## ZrHfN [Pmn2_1], carbon at the nitrogen position (C_N), 25% C
PBEsol results
density of states within about 0.4 eV of the Fermi level: 0.497 states/eV per atom

## Pt3NiGeSi3 [Pm]
r2SCAN results
density of states within about 0.4 eV of the Fermi level: 0.259 states/eV per atom
energy of mixing from Ni4GeSi3 and Pt4GeSi3 in the Pm structure: -0.799 meV/atom

## IrSrO3 [Cmcm], neutral strontium vacancy (V_Sr), 30-atom cell
r2SCAN+rVV10 results
remark: doubtful
density of states within about 0.4 eV of the Fermi level: 0.534 states/eV per atom

## InY3P2N2 [P4/mmm]
SCAN results
density of states within about 0.4 eV of the Fermi level: 0.152 states/eV per atom

## SnGeSi [P3m1]
PBEsol results
density of states within about 0.4 eV of the Fermi level: 0.106 states/eV per atom

## TaNbC2 [P-6m2], Hf substituting for Nb, 25% Hf
BLYP results
density of states within about 0.4 eV of the Fermi level: 0.704 states/eV per atom

## FeScGe [P31m]
PBE results
density of states within about 0.4 eV of the Fermi level: 0.945 states/eV per atom
spin polarisation near the Fermi level: -43.92 %
largest spin moment on one atom: 1.973 μB
expt.: FeScGe (hexagonal Fe2P-type, P-62m): ordered moment = 0.53 μB (single crystal, for Fe, 4 K, single-crystal neutron diffraction)

## infinite-layer CuCaO2, neutral calcium antisite on the copper site (Ca_Cu), 32-atom cell
r2SCAN results
density of states within about 0.4 eV of the Fermi level: 0.153 states/eV per atom

## Mo2Hf [Fd-3m], scandium at the hafnium position (Sc_Hf), 12.5% Sc
r2SCAN results
density of states within about 0.4 eV of the Fermi level: 0.584 states/eV per atom

## D019 SnMg3, neutral tin antisite on the magnesium site (Sn_Mg), 24-atom cell
LDA results
density of states within about 0.4 eV of the Fermi level: 0.405 states/eV per atom

## cubic rhenium trioxide [Pm-3m]
r2SCAN results
remark: doubtful
density of states within about 0.4 eV of the Fermi level: 0.277 states/eV per atom

## η-Sn4Au [Ccce]
PBEsol results
density of states within about 0.4 eV of the Fermi level: 0.402 states/eV per atom

## TiH (titanium monohydride) [Fm-3m]
r2SCAN results
density of states within about 0.4 eV of the Fermi level: 0.752 states/eV per atom

## Ru4NbTaSc2Si4 [Pm]
r2SCAN results
density of states within about 0.4 eV of the Fermi level: 0.463 states/eV per atom
energy of mixing from ScTaRu2Si2 and ScNbRu2Si2 in the Pmn21 structure: -0.175 meV/atom

## GeSiCSn [P3m1], arsenic at the tin position (As_Sn), 1 in 9
PBE+D3(BJ) results
density of states within about 0.4 eV of the Fermi level: 0.120 states/eV per atom

## PtCo3Si4 [R3], nickel at the silicon position (Ni_Si) (next to 6 Co, 1 Pt and 6 Si), 6.25% Ni
PBEsol results
density of states within about 0.4 eV of the Fermi level: 0.375 states/eV per atom

## Sn4Ag4La3 [C2/m], yttrium at the lanthanum position (Y_La) (6-fold site), 1 in 9
PBEsol results
density of states within about 0.4 eV of the Fermi level: 0.295 states/eV per atom

## AlB2-type vanadium diboride [P6/mmm]
LDA results
density of states within about 0.4 eV of the Fermi level: 0.386 states/eV per atom

## ZnLi2Ge [F-43m], copper at the zinc position (Cu_Zn), 1 in 8
rev-vdW-DF2 results
density of states within about 0.4 eV of the Fermi level: 0.074 states/eV per atom

## NiFeMn [P3m1]
PBEsol results
density of states within about 0.4 eV of the Fermi level: 1.394 states/eV per atom

## MoNbS2Se2 [P-6m2], neutral molybdenum vacancy (V_Mo), 24-atom cell
r2SCAN+rVV10 results
density of states within about 0.4 eV of the Fermi level: 0.675 states/eV per atom

## fluorite-type lutetium dihydride, neutral lutetium interstitial (Lu_i), 24-atom cell
r2SCAN results
remark: doubtful
density of states within about 0.4 eV of the Fermi level: 0.298 states/eV per atom

## NiPtCoFe [P4/mmm], neutral nickel antisite on the platinum site (Ni_Pt), 32-atom cell
optB86b-vdW results
density of states within about 0.4 eV of the Fermi level: 0.886 states/eV per atom
spin polarisation near the Fermi level: -43.33 %
net spin moment of the cell: 43.14 μB
largest spin moment on one atom: 2.842 μB

## SnGe5Si2 [P3m1], phosphorus at the tin position (P_Sn), 1 in 4
GFN1-xTB (tight binding) results
density of states within about 0.4 eV of the Fermi level: 0.154 states/eV per atom